Calculated properties

We ran HSE06@PBE on LaYNb2O8 (space group C2) and found that its calculated band gap E_g is 5.63 eV. When the (11-20) surface of WSiC2 (space group P63mc) (4.6 Å film) is calculated with r2SCAN+SOC (remark: doubtful: it includes the strain energy of another functional's geometry), the surface formation energy is 1.97 J m⁻². We ran DFT-LDA on a two-dimensional (2D) nanosheet of YCl3 (yttrium trichloride) (space group C2/m) (1 layer) and found that its electron affinity χ is 3.70 eV. We ran GGA-PBE on the (110) surface of ordered PbS0.5Se0.5 (space group P4/mmm) (9.0 Å film) (remark: doubtful: it includes the strain energy of another functional's geometry) and found that its surface formation energy is 0.22 J m⁻². When the (110) surface of fluorite-type PtAl2 (space group Fm-3m) (8.4 Å film) is calculated with GGA-PBEsol, the density of states within about 0.2 eV of the Fermi energy is 0.398 states/eV per atom. When Cu2AgNi (space group P4mm) is calculated with EAM (force field) (remark: doubtful: it relaxed to a cell whose proportions differ from the given one's by over 8%; without LO-TO splitting), the maximum zone-center phonon frequency (no LO-TO splitting) is 246 cm^-1. We ran GGA-PBEsol on the (110) surface of Al2NiCo (space group P4/mmm) (8.2 Å film) (remark: doubtful: it includes the strain energy of another functional's geometry) and found that its surface formation energy is 2.02 J m⁻². We ran HSEsol on a neutral Si-on-Sn antisite defect in ordered Si0.5Ge0.375Sn0.125 (space group P3m1) (32-atom cell) and found that its calculated largest energy gap near the Fermi level is 0.638 eV and its calculated HOMO-LUMO energy gap ΔE_HL is 0.638 eV. We ran r2SCAN meta-GGA on the (110) surface of ferroelectric sodium nitrite (11.9 Å film) and found that its average nearest-neighbour interatomic distance is 1.548 Å, its distance between the top and bottom atomic planes of the slab is 9.806 Å and its closest atom–atom distance is 1.257 Å. When a neutral Zn-on-Te antisite (site 1 of 3) in MgZn5S3Te3 (space group Pm) (24-atom cell, from the pure elements) is calculated with r2SCAN meta-GGA, the defect formation energy is 3.44 eV. We ran GGA-PBE on SnCdGe2O7 (space group C2) and found that its formation energy is -1.55 eV per atom. When SnZrSe4 (space group P-3m1) is calculated with r2SCAN+D3(BJ), the lattice constant a is 3.809 Å and the c-axis length is 12.37 Å. When a neutral S vacancy defect (site 4 of 7) in ZnS (zinc monosulfide) (space group Cm) (42-atom cell, Zn-rich) is calculated with GGA-PBEsol, the defect formation energy is 2.05 eV. We ran rev-vdW-DF2 on PbO (plumbous oxide) (space group Pmn21) and found that its volume per atom is 19.1 Å^3/atom. Experiment gives PbO (P4/nmm) a volume of 19.83 Å³/atom (295 K, diffraction). When TiZrHfSiO8 (space group I-4m2) is calculated with r2SCAN meta-GGA, the calculated band gap E_g is 4.09 eV. When the (11-20) surface of ilmenite lithium metaniobate (10.4 Å film) is calculated with GGA-PBE (remark: doubtful: it includes the strain energy of another functional's geometry), the surface formation energy is 0.80 J m⁻². We ran PET-OMat-S (machine-learned potential) on the (110) surface of zinc-blende InP (space group F-43m) (4.2 Å film) and found that its surface formation energy is 0.47 J m⁻². In experiments on the (110) surface of InP (F-43m), the surface energy is 0.86 J/m² (single crystal, (110) face, indentation bend fracture). We ran PET-MAD-S 1.6+D3(BJ) (machine-learned potential) on a sheet of BiSb3Se2Te4 (space group Cm) (2 layers) and found that its cleavage energy is 0.35 J m⁻². We ran PET-OMat-S+D3(BJ) (machine-learned potential) on the (11-20) surface of ZnGeN2 (space group R3m) (6.4 Å film) and found that its surface formation energy is 1.51 J m⁻². When CaMgF4 (space group P4/mmm) is calculated with GGA-PBEsol, the mean electronic dielectric constant ε_∞ is 2.267, the zero-frequency electronic refractive index (directional average) is 1.506 and the n_e − n_o is 0.008. When RbC8 (rubidium graphite) (space group P6/mmm) is calculated with GGA-PBE, the K_0 is 96 GPa. When the (11-20) surface of IrPd (space group R-3m) (8.2 Å film) is calculated with GGA-PBEsol, the surface formation energy is 2.57 J m⁻². When Ge on the As site (site 1 of 5) in AlGa5As5Sb (space group P3m1) (20% Ge) is calculated with DFT-LDA, the calculated HOMO-LUMO energy gap ΔE_HL is 0.000 eV. We ran EAM (force field) on Ni3Fe2 (space group Immm) (remark: without LO-TO splitting) and found that its maximum zone-center phonon frequency (no LO-TO splitting) is 289 cm^-1.